Formula & Symmetry & Case & Theory & Remark & Result & measured \\
\hline
Fe4Li3CsF12 & Pm, monoclinic & - & r2SCAN & - & magnetic moment per atom 0.00 μB/atom & - \\
CuAu-type InGaP2 & - & - & PBEsol & - & volume per atom 22.6 A^3/atom & - \\
ZrTiPd2Si4 & Pm & - & PBEsol & - & volume per atom 15.2 A^3/atom & - \\
TmCoB4 & Pbam & - & PBE & - & unit-cell edge length a 5.856 angstrom; cell parameter along the b axis 11.34 angstrom; lattice constant c 3.341 angstrom & - \\
Ge4SSe3 & Pm, monoclinic & - & GLLB-SC & - & conduction-band effective mass 0.26 m_e & - \\
WCaO3 & Pm-3m, cubic & - & PET-OMAD-S (machine-learned potential) & without LO-TO splitting & ω_max(Γ) 703 cm-1 & - \\
TaHfN & Pm, monoclinic & ordering with Pm symmetry, 50% of pairs unlike & r2SCAN & - & volume per atom 14.1 A^3/atom & - \\
szomolnokite (H2FeSO5) & - & - & r2SCAN & not the ground state & magnetic moment per atom 0.44 μB/atom & - \\
M′-type TaNdO4 & - & biaxially strained by -2% in the (010) plane & PBEsol & doubtful & strain-induced change in total energy 10.53 meV per atom & - \\
SnGe3S2Se2 & Imm2, orthorhombic & - & PBE & - & distance from sulfur to the furthest atom in its first coordination sphere 2.426 angstrom & - \\
Zn4MgS5 & R3m, rhombohedral & biaxially strained by +2% in the (0001) plane & LDA & - & calculated minimum direct band gap 2.001 eV & - \\
CuSbTe2 & R-3m & - & WC & - & ΔHf 0.04 eV atom⁻¹ & - \\
SnAuLu & P63mc, hexagonal & P = 3 GPa & PBE & - & electronic DOS g(EF) 0.147 states/eV per atom & - \\
SnAlCuMn & P4mm, tetragonal & +3.6% (001) biaxial strain, out-of-plane dimension fixed & PBE & - & magnetic moment per atom 0.00 μB/atom & - \\
BaCa2Bi2 & P-3m1 & - & LDA & without LO-TO splitting & ω_max(Γ) 177 cm-1 & - \\
AlScZnO4 & R3m, rhombohedral & - & MACE-MPA-0+D3(BJ) (machine-learned potential) & - & volume per atom 11.4 A^3/atom & - \\
Nb3CP2 & R32, rhombohedral & - & PET-OMat-S (machine-learned potential) & without LO-TO splitting & ω_max(Γ) 398 cm-1 & - \\
PbHgSe2 & P-6m2 & - & rVV10 & - & volume per atom 36.5 A^3/atom & - \\
M'-TaYO4 & - & Pc before optimization & r2SCAN & - & energy difference ΔE with respect to the P2/c phase 0.00 meV per atom & - \\
GeS & R3m, rhombohedral & - & PBE & - & stiffness matrix element C13 23.35 GPa; stiffness matrix element C33 35.21 GPa; stiffness matrix element C44 36.44 GPa; Voigt-Reuss-Hill Poisson ratio ν_VRH 0.207; aggregate compressional wave velocity VP 4.252 km s⁻¹; aggregate shear-wave velocity VS 2.584 km s⁻¹ & - \\
w-BN & P63mc, hexagonal & [0001] axis strained by +3%, remaining dimensions unchanged & LDA & - & lowest optical-branch frequency at the BZ center (negative for an imaginary mode) 471.5 cm-1; orientationally averaged electronic relative permittivity εr,∞ 4.631 & unstrained BN (zincblende, F-43m): electronic permittivity 4.46 (300 K) \\
Ti2LiNaO4 & C2/m, monoclinic & biaxially strained by -2% in the (001) plane & LDA & - & electronic density of states near the Fermi level (within about 0.2 eV) 0.448 states/eV per atom & - \\
OsSb2 & Pnnm, orthorhombic & +2% uniaxial deformation along [100] & PBEsol & - & volume per atom 21.5 A^3/atom & unstrained OsSb2 (Pnnm): volume 21.24 Å³/atom (298 K, diffraction) \\
W2LaAgSe8 & I-4, tetragonal & - & PBE & doubtful: it includes the strain energy of another functional's geometry & ΔHf -0.40 eV atom⁻¹ & - \\